DFT results

Calculations on ordered Cs1.5Rb1.5Bi in P3m1 with r²SCAN+rVV10 yield an electron band mass of 0.15 m₀.

With r²SCAN, we obtain for TiW2Cr in F-43m a plasma energy of 5.17 eV, an rms Fermi velocity ⟨v_F²⟩^(1/2) of 4.17 ×10⁵ m/s and a ρλ of 8.34 ×10⁻¹⁶ Ω m².

Calculations on Cu5 Zn1 in C2/m with r²SCAN yield an avg. Bader charge (Cu) of -0.04 e and an avg. Bader charge (Zn) of 0.20 e.

With r²SCAN, we obtain for Ca2 Ga4 Ir3 Pt1 in P-4m2 a bulk modulus B of 131 GPa.

Calculations on BaFe2I8 in C2/m with r²SCAN+U+rVV10 shifted to the HSE06 gap yield a refractive index for 589 nm light polarised parallel to the b-axis of 2.37, a refractive index at 589 nm approximately along c* of 2.47 and a refractive index at 589 nm for light polarized at 5° to a of 2.59.

Calculations on Cu5 Ga1 Zn4 in P4/mmm with r²SCAN yield a lightness (L*) of 81, a redness (a*) of 3, a CIE 1976 b* coordinate of 1 and a CIELAB chroma C* of 3.

With r²SCAN+rVV10, we obtain for Ba5Sb3F in I4/mcm a calculated lowest direct energy gap with spin–orbit effects of 0.88 eV.

With r²SCAN+rVV10, we obtain for C5H5ClN2 in P2_1/c an electron DOS effective mass of 13 m₀, a 300 K effective density of conduction-band states NC of 1.1e+21 cm^-3, an energy offset of the second conduction band from the first of 0.00 eV, a hole effective mass mp* of 4.3 m₀, a hole density-of-states effective mass of 3.7 m₀ and an effective density of states for holes at T = 300 K of 1.8e+20 cm^-3.

Calculations on Co4Ir3 in Immm with r²SCAN yield a largest sphere-integrated spin magnetisation of 2.06 Bohr magnetons.

With HSE, we obtain for Ba2 P4 Rb4 Sn1 in Cc a calculated Eg (direct) of 1.39 eV, a calculated Eg^SOC of 1.39 eV and a calculated lowest direct energy gap with spin–orbit effects of 1.39 eV.

With r²SCAN, we obtain for Ag6 Ba1 Ca5 in Cmmm an optical absorption per unit volume of a small spherical particle in water between 400 and 700 nm of 36 μm²/μm³ and an optical absorption per unit volume of a small spherical particle in water between 700 and 1350 nm of 10 μm²/μm³.

Calculations on K2Ag2MgCl6 in R-3m with r²SCAN+rVV10 yield an ab-plane effective electron mass of 0.33 m₀ and a me*[001] of 0.67 m₀.

Calculations on Mg3 O4 V1 in P2/c with r²SCAN+U yield an avg. Bader charge (Mg) of 1.75 e, an avg. Bader charge (V) of 1.45 e and an avg. Bader charge (O) of -1.67 e.

With r²SCAN, we obtain for K6Ge2O7 in P21/c a Vzz at the Ge nucleus of 11.4 ×10²¹ V/m², a germanium electric field gradient (EFG) asymmetry parameter of 0.01, an absolute value of the nuclear quadrupole coupling constant of germanium of 54.0 MHz and a position of the highest-frequency peak in the germanium NQR spectrum of 9.00 MHz.

With r²SCAN shifted to the HSE06 gap, we obtain for Cu2 Gd1 La1 O2 Te2 in P4mm a calculated absorption onset relative to the band gap of 0.17 eV, an optical absorption edge at 10 μm⁻¹ (direct transitions only) of 3.15 eV, a coefficient of direct absorption for 589 nm light of 0.00 per μm and a limiting efficiency of a 0.5-micrometre-thick solar cell based on the direct absorption spectrum of 15.8 %.

With r²SCAN+rVV10, we obtain for C13H14N2O4 in P2_1 a single-crystal elastic constant C46 of 3.6 GPa.

With HSE, we obtain for Cl3 Cu1 Fr1 in C2/c a calculated Eg (direct) of 2.73 eV and a calculated Eg^SOC of 2.72 eV.

With HSE, we obtain for Na3 P1 S3 in P2_13 a calculated Eg (direct) of 3.59 eV and a calculated Eg^SOC of 3.43 eV.

Calculations on Bi6 Pb1 S10 in R-3m with r²SCAN+rVV10 yield an avg. Bader charge (Pb) of 1.05 e, an avg. Bader charge (Bi) of 1.32 e and an avg. Bader charge (S) of -0.90 e.

With r²SCAN+rVV10, we obtain for C12H14Br2N2O4Zn in P-1 a N 2p orbital occupancy per atom of 2.4, an occupied N 2p band center relative to the valence band maximum of -6.71 eV, a H 1s orbital occupancy per atom of 0.7, an occupied H 1s band center relative to the valence band maximum of -5.89 eV, a Zn 3d orbital occupancy per atom of 10 and an occupied Zn 3d band center relative to the valence band maximum of -5.14 eV.

With r²SCAN, we obtain for Mg1 Ru5 Sc6 in Immm a Sc–Ru nearest-neighbor distance of 2.73 Å and a Sc–Mg nearest-neighbor distance of 2.90 Å.

With r²SCAN, we obtain for Ag1 S4 Sr2 Y1 in P2/m an atomic volume of 24.4 Å³ per atom.

Calculations on Cd7 P10 in Fdd2 with r²SCAN yield an electron DOS effective mass of 0.69 m₀, a 300 K effective density of conduction-band states NC of 1.4e+19 cm^-3, an energy offset of the second conduction band from the first of 0.00 eV, a hole effective mass mp* of 0.71 m₀, a hole density-of-states effective mass of 0.74 m₀ and an effective density of states for holes at T = 300 K of 1.6e+19 cm^-3.

Calculations on C11H12Cl3N2O2PS in P-1 with r²SCAN+rVV10 yield an avg. Bader charge (Cl) of -0.20 e.

Calculations on AuCdSb in F-43m with r²SCAN yield an ε2^inter(3 eV) of 18 and an ε2^inter(5 eV) of 5.8.

With r²SCAN, we obtain for Cr3MnPd12 in P4/mmm an electronic density of states at the Fermi level N(EF) of 1.26 per eV per atom.

With r²SCAN, we obtain for Ca3Al2P4 in Pnnm an avg. Bader charge (Ca) of 1.45 e, an avg. Bader charge (Al) of 2.13 e and an avg. Bader charge (P) of -2.15 e.

Calculations on ordered Na2Se0.5S0.5 in P4/mmm with r²SCAN yield an electron band mass of 0.30 m₀.

With r²SCAN+rVV10 shifted to the HSE06 gap, we obtain for H6 K2 O6 Ti1 in R-3 an optical absorption edge at 1 μm⁻¹ (direct transitions only) of 5.15 eV, a calculated absorption onset relative to the band gap of 0.09 eV, an optical absorption edge at 10 μm⁻¹ (direct transitions only) of 5.51 eV, a coefficient of direct absorption for 589 nm light of 0.00 per μm and a limiting efficiency of a 0.5-micrometre-thick solar cell based on the direct absorption spectrum of 0.0 %.

With r²SCAN, we obtain for As2 Pd4 Sr1 in Cmmm a single-crystal elastic constant C11 of 158 GPa, a single-crystal elastic constant C12 of 68.8 GPa, a single-crystal elastic constant C13 of 21.5 GPa, a single-crystal elastic constant C22 of 113 GPa, a single-crystal elastic constant C23 of 73.0 GPa and a single-crystal elastic constant C33 of 148 GPa.

Calculations on Ba2 Mg3 Zn2 in C2/m with r²SCAN yield an average atomic basin volume of barium from Bader analysis of 33.5 Å3, an average atomic basin volume of magnesium from Bader analysis of 18.1 Å3 and an average atomic basin volume of zinc from Bader analysis of 43.5 Å3.

Calculations on SrSnO3 in R-3c with HSE yield a calculated E_gap of 3.48 eV. When SrSnO3 (Pnma) is measured, the band gap is 3.88 eV (powder, optical absorption edge).